Calculated properties

## LiBrO₃·H₂O in P1, wavelength: 532
at 532 nm, r²SCAN carried to HSE06's gap by Miller's rule results
largest effective nonlinear optical coefficient d_eff under phase matching at 532 nm: 4.42 pm/V
squared phase-matched non-linear coefficient over refractive index cubed at 532 nm: 4.154 pm²/V²
Kurtz–Perry effective NLO coefficient d_KP at a fundamental wavelength of 532 nm: 5.09 pm/V
maximum SHG coefficient d for parallel pump and harmonic polarizations at 532 nm: 11.08 pm/V

## HfTiCl₄ in Pmmn
r²SCAN+rVV10 results
calculated density: 5.10 g/cm3
energy above the lowest-energy combination of other phases: 14 meV per atom
E_coh per atom: 4.68 eV per atom

## RuHgZn₂ in Fm3̄m
r2SCAN results
calculated density: 11.92 g/cm3
E_coh per atom: 2.25 eV per atom
N(E_F): 0.335 per eV per atom

## BaAgSb in P63/mmc
r²SCAN+rVV10 results
effective hole mass m_h* along the direction of largest mass: 0.609 m0
VB1–VB2 splitting at the VBM: 0.00 eV
limited electron DOS mass: 0.98 m0

## TaOsSb in Pnma
r2SCAN results
magnetic moment per atom: 0.00 μ_B/atom

## Cs₂NaBiBr₆ in I4/m, temperature: 300, bands: hse06, carriers: holes, doping: 19
derived from HSE06 and from r²SCAN's bands fitted to HSE06's (with spin-orbit coupling) results
theoretical E_gap with SO coupling: 3.13 eV

## V₃CAs in Cmcm
r2SCAN results
B_0: 201 GPa

## disodium tellurate in Cmmm
r2SCAN results
magnetic moment per atom: 0.00 μ_B/atom

## LuZr₃S₆ in C2/m
PBEsol results
calculated density: 5.27 g/cm3
N(E_F): 0.50 per eV per atom

## K₂NaLi₂Bi₄ in I4/mmm
r²SCAN+rVV10 results
formation energy: -0.46 eV per atom

## Na₂LiSbSe₃ in P2₁3
r²SCAN+rVV10 results
calculated density: 4.02 g/cm3
E_coh per atom: 3.09 eV per atom

## PtBe₂ in Fm3̄m
r2SCAN results
volume per atom: 12.6 Å³ per atom

## RbBiZnTe₃ in Cmcm
r²SCAN+rVV10 results
formation energy: -0.66 eV per atom

## Rb3UTaO7 in Cmcm
r2SCAN results
remark: without LO-TO splitting
highest phonon wavenumber at q = 0 (without LO–TO splitting): 849 1/cm

## SrOs₄As₁₂ skutterudite
r2SCAN results
volume per atom: 18.6 Å³ per atom

## KGeSiH in P6₃mc
r2SCAN results
calculated density: 2.79 g/cm3
energy above the lowest-energy combination of other phases: 7 meV per atom
E_coh per atom: 3.12 eV per atom

## Ca₂SiC₂ in Ibam
r2SCAN results
magnetic moment per atom: 0.00 μ_B/atom

## Nb₂Se₃Cl₄ in P1
r²SCAN+rVV10 results
volume per atom: 25.2 Å³ per atom

## half-Heusler lithium zinc arsenide, temperature: 300, grain: 50
Boltzmann equation in r²SCAN results
directionally averaged lattice thermal conductivity κ_L at 300 K from the r2SCAN phonon BTE: 6.59 W/(m K)
κ_lat along the lowest-conductivity axis (T = 300 K, BTE, r²SCAN): 6.59 W/(m K)
anisotropy factor κ_lat(max)/κ_lat(min) at T = 300 K from the BTE with the r2SCAN meta-GGA: 1.00
average frequency-normalised phonon linewidth at 300 K (Boltzmann transport, r2SCAN): 1.4 %
ratio of coherence conductivity κ_c to total lattice thermal conductivity κ_L at 300 K (BTE with the r2SCAN functional): 1 %
r2SCAN lattice thermal conductivity at 300 K for a grain size of 50 nm: 3.7 W/(m K)

## LiCaN in Pnma
r2SCAN results
ε_s: 12.1

## AgTaO3 in R-3c, temperature: 300
Boltzmann equation in r²SCAN results
isotropic average of the lattice thermal conductivity at 300 K at the r2SCAN level: 5.15 W/(m K)

## CuAl₄Sb₃Te₂ in I4̄m2, temperature: 300
Boltzmann equation in PET-MAD (on a structure that the potential relaxed and DFT didn't) results
MLIP-BTE ⟨κ_lat⟩ at 300 K: 16.10 W/(m K)
maximum directional lattice thermal conductivity κ_lat at T = 300 K (BTE with MLIP force constants): 17.60 W/(m K)
MLIP-BTE phonon thermal conductivity at 300 K, minimised over all directions: 13.2 W/(m K)
κ_ph anisotropy ratio (max/min, 300 K, MLFF + BTE): 1.33
Tr(κ_L)/3 of the isotope-pure crystal at 300 K from the phonon Boltzmann equation with an ML interatomic potential: 16.60 W/(m K)
MLIP-predicted mean relative line width of the phonon modes at 300 K from the Peierls-Boltzmann equation: 0.5 %

## InBO₂ in P6₃/m
an independent-particle absorption spectrum (r²SCAN, shifted to HSE06's gap) results
Δn at 589 nm: 1.391
refractive index at a wavelength of 589 nm: 2.37
theoretical absorption onset offset E_onset − E_g: 0.15 eV

## CaTc2P2 in I4/mmm
PBEsol results
magnetic moment per atom: 0.00 μ_B/atom

## BiTe in P-3m1
vdW-DF-cx results
volume per atom: 33.9 Å³ per atom
measured: volume 33.89 Å³/atom (diffraction)

## NaLaMgWO6 in P21
r2SCAN results
calculated density: 6.44 g/cm3
energy above the lowest-energy combination of other phases: -26 meV per atom
E_coh per atom: 6.09 eV per atom

## KCuO in Pnma
HSE06 results
theoretical smallest valence-to-conduction band separation at the same k-point: 2.64 eV
calculated density: 3.09 g/cm3
energy above the lowest-energy combination of other phases: 28 meV per atom
measured: KCuO (KAgO type, I-4m2): density 3.27 g/cm³ (directly measured density)

## TcGe in P2₁3
r2SCAN results
calculated density: 9.76 g/cm3
energy above the lowest-energy combination of other phases: 14 meV per atom
E_coh per atom: 5.23 eV per atom
N(E_F): 0.76 per eV per atom

## Heusler MgPd₂In
r2SCAN results
r2SCAN electron-phonon resistivity at 300 K in the lowest-resistivity direction: 6.18 μΩ cm
r2SCAN electrical resistivity anisotropy ratio (max/min): 1
electrical resistivity due to phonon scattering at 77 K, calculated with Ziman's formula and the r2SCAN functional: 1.27 μΩ cm
r2SCAN relative temperature coefficient of the electron-phonon resistivity, d(ln ρ)/dT, at 300 K: 0.346 % per K
Drude relaxation time at 300 K (r2SCAN): 12.4 fs
unscreened plasma frequency ω_p from the r²SCAN functional: 8.00 eV

## hexagonal indium zinc sulfide in P6₃mc
a calculation of effective masses (r²SCAN on HSE06+D3's structure, without spin-orbit coupling) results
direction-averaged hole mass: 0.82 m0
electron density-of-states effective mass: 0.18 m0
smallest principal value of the conduction-band effective mass tensor: 0.18 m0
electron effective mass in the heaviest direction: 0.20 m0
vertical energy gap from the conduction band edge to the next band up: 0.58 eV
hole DOS mass: 2.43 m0

## YCuTe₂ in P3m1
HSE06 results
theoretical electronic band gap: 1.13 eV
measured: YCuTe2 (low-temperature trigonal, P-3m1): band gap 0.6 eV (ceramic)

## alpha-lithium gallium oxide
HSE06 results
theoretical electronic band gap: 5.92 eV
measured: LiGaO2 (Pna21): band gap 5.6 eV (powder, optical band gap)